{"formula": "Rb₃Li₂I₅", "sg": "No. 71", "xc": "PET-OMAD-S (machine-learned potential)", "E_f [eV atom⁻¹]": -1.49}
{"formula": "Cu₂Ga₂TeS₃", "sg": "No. 5", "xc": "PBEsol", "E_f [eV atom⁻¹]": -0.49}
{"formula": "Mg₂Ge₂PAs₃", "sg": "No. 5", "xc": "r2SCAN", "E_f [eV atom⁻¹]": -0.37}
{"formula": "Sr₂GaGeN", "sg": "No. 11", "xc": "PBEsol+D3(BJ)", "remark": "doubtful: it includes the strain energy of another functional's geometry", "E_f [eV atom⁻¹]": -0.75}
{"formula": "RuOs₃Te₄Se₄", "sg": "No. 12", "xc": "r2SCAN", "E_f [eV atom⁻¹]": -0.21}
{"formula": "Cd₃Y₃Au₂Ag", "sg": "No. 189", "xc": "PBEsol", "E_f [eV atom⁻¹]": -0.62}
{"formula": "LaYBiSc3O9", "sg": "Cm", "xc": "SevenNet-0+D3(BJ) (machine-learned potential)", "E_f [eV atom⁻¹]": -3.16}
{"formula": "Ca₄Mg", "sg": "No. 87", "xc": "PBEsol", "E_f [eV atom⁻¹]": -0.02}
{"formula": "α-RbN3", "sg": "I4/mcm", "xc": "PET-OMat-S (machine-learned potential)", "E_f [eV atom⁻¹]": -0.23, "experiment": "formation enthalpy = -0.2929 kJ/mol (thermochemical measurement)"}
{"formula": "Mg2Zn3Se4Te", "sg": "R3m", "xc": "SevenNet-l3i5 (machine-learned potential)", "E_f [eV atom⁻¹]": -0.82}
{"formula": "TaNb₃P₄", "sg": "No. 8", "xc": "r2SCAN", "E_f [eV atom⁻¹]": -0.77}
{"formula": "Fe₉AlGa₂", "sg": "No. 71", "xc": "LDA", "remark": "doubtful: it includes the strain energy of another functional's geometry", "E_f [eV atom⁻¹]": -0.16}
{"formula": "Ta5Ti3C8", "sg": "R3m", "xc": "HSE06", "remark": "doubtful: it includes the strain energy of another functional's geometry", "E_f [eV atom⁻¹]": -0.88}
{"formula": "MgNiO3", "sg": "R-3", "xc": "HSE06", "E_f [eV atom⁻¹]": -1.56}
{"formula": "LaY2Lu3N6", "sg": "C2/m", "xc": "WC", "remark": "doubtful: it includes the strain energy of another functional's geometry", "E_f [eV atom⁻¹]": -2.04}
{"formula": "AlBSb₂", "sg": "No. 122", "xc": "PET-OMat-S (machine-learned potential)", "E_f [eV atom⁻¹]": 0.36}
{"formula": "ZrNb₂CrC₄", "sg": "No. 160", "xc": "PET-OMat-S (machine-learned potential)", "E_f [eV atom⁻¹]": -0.42}
{"formula": "Sr2SnO4", "sg": "P42/ncm", "xc": "HSE06", "E_f [eV atom⁻¹]": -2.44}
{"formula": "In₃Te", "sg": "No. 166", "xc": "PET-MAD-S 1.6 (machine-learned potential)", "E_f [eV atom⁻¹]": -0.17}
{"formula": "Ba5RhAu2", "sg": "Pbam", "xc": "HSE06", "remark": "doubtful: it includes the strain energy of another functional's geometry", "E_f [eV atom⁻¹]": -0.48}
{"formula": "ZrTiNb₂Si₈", "sg": "No. 21", "xc": "revTPSS", "remark": "doubtful: it includes the strain energy of another functional's geometry", "E_f [eV atom⁻¹]": -0.70}
{"formula": "Al₂TeSSe", "sg": "No. 9", "xc": "rSCAN", "E_f [eV atom⁻¹]": -0.93}
{"formula": "SnMoSe₄", "sg": "No. 8", "case": "free-standing 2D crystal, 1-layer slab", "xc": "mBEEF", "remark": "doubtful: it includes the strain energy of another functional's geometry", "E_f [eV atom⁻¹]": -0.15}
{"formula": "MgAu₅Al₂", "sg": "No. 65", "xc": "r2SCAN", "E_f [eV atom⁻¹]": -0.34}
{"formula": "Ga₂SnTe", "sg": "No. 122", "xc": "PBEsol", "E_f [eV atom⁻¹]": -0.11}
{"formula": "VFe₂Pt₃", "sg": "No. 123", "xc": "PET-OMat-S (machine-learned potential)", "E_f [eV atom⁻¹]": -0.35}
{"formula": "Ta3Sn", "sg": "Pm-3n", "xc": "WC", "E_f [eV atom⁻¹]": -0.07}
{"formula": "Ta₄CoSi", "sg": "No. 97", "xc": "PBEsol", "E_f [eV atom⁻¹]": -0.47}
{"formula": "ZrTi₅Ge₃", "sg": "No. 38", "xc": "SevenNet-l3i5 (machine-learned potential)", "E_f [eV atom⁻¹]": -0.59}
{"formula": "Nb₂WGe₆", "sg": "No. 21", "xc": "r²SCAN+SOC", "E_f [eV atom⁻¹]": -0.15}
{"formula": "CdSiAsP", "sg": "I212121", "xc": "PET-OMAD-S (machine-learned potential)", "E_f [eV atom⁻¹]": -0.15}
{"formula": "Zr₆Ga₂Al", "sg": "No. 189", "xc": "HSE06", "remark": "doubtful: it includes the strain energy of another functional's geometry", "E_f [eV atom⁻¹]": -0.43}